Calculated properties

According to r2SCAN+U, Sr2CrO4 in P21/c, monoclinic has a theoretical band gap of 2.11 eV. As measured, Sr2CrO4 (I4/mmm) has a band gap of 0.3 eV (film, in-plane optical conductivity). At the r²SCAN level, CaSc2O4 in Cmcm, orthorhombic shows a bulk modulus of 162 GPa. At the r2SCAN+rVV10 level, Er6MnBi2 in P-62m shows an electrons per atom (filled shells, Er 5d) of 2.1, a band centre from the Fermi level (filled shells, Er 5d) of -1.84 eV, an electrons per atom (filled shells, Mn 3d) of 5.5, a band centre from the Fermi level (filled shells, Mn 3d) of -2.99 eV, an electrons per atom (filled shells, Bi 6s) of 1.6 and a band centre from the Fermi level (filled shells, Bi 6s) of -11.67 eV. At the r²SCAN level, ZnGeTeO6 in P-31c, trigonal shows an energy above hull of 9 meV/atom, a cohesive energy of 4.17 eV/atom, a density of 6.19 g/cm³ and a formation energy with spin-orbit coupling of -1.426 eV/atom. According to r2SCAN+U, KBa2CeF8 in I-4m2, tetragonal has a magnetisation of 0.053 T. At the r²SCAN level, Ba2Cu2AlF12 in P-1 shows an elastic constant (C45) of -3.6 GPa, an elastic constant (C46) of 0.1 GPa and an elastic constant (C56) of -1.8 GPa. At the r2SCAN+rVV10 level, Cs3K3PbI8 in R-3m, rhombohedral shows an electrons per atom (filled shells, Pb 6p) of 1.6, an electrons per atom (filled shells, I 5p) of 5.6 and a band centre from the valence band top (filled shells, I 5p) of -0.85 eV. According to r2SCAN+rVV10, La2AlSb4 in P-4m2, tetragonal has a mean Bader basin volume (La) of 23.6 Å³, a mean Bader basin volume (Al) of 11.3 Å³ and a mean Bader basin volume (Sb) of 36.7 Å³. According to r²SCAN, CuPt2S4 in P2/m has a field gradient Vzz (Cu) of -1.63 ×10²¹ V/m², a field gradient's asymmetry (Cu) of 0.88, a quadrupole coupling size (Cu) of 8.69 MHz and a highest NQR line (Cu) of 4.88 MHz. According to r²SCAN, BaNiS2 in P4/nmm, tetragonal has an electrons per atom (filled shells, Ba 5p) of 6.0, a band centre from the Fermi level (filled shells, Ba 5p) of -12.75 eV, an electrons per atom (filled shells, Ni 3d) of 8.6, a band centre from the Fermi level (filled shells, Ni 3d) of -2.46 eV, an electrons per atom (filled shells, S 3p) of 5.1 and a band centre from the Fermi level (filled shells, S 3p) of -2.98 eV. At the r2SCAN+rVV10 level, C12H18Cu4I4N4 in P-1 shows an electron mass within layers of 0.79 m_e, an electron density of states mass of 1.3 m_e, an effective density of conduction states at 300 K of 3.7e+19 per cm³, a distance to the next conduction band of 0.11 eV, a hole mass of 2.0 m_e and a hole mass within layers of 1.4 m_e. According to HSE06, YAgTe2 in P21/c, monoclinic has a theoretical band gap of 1.06 eV.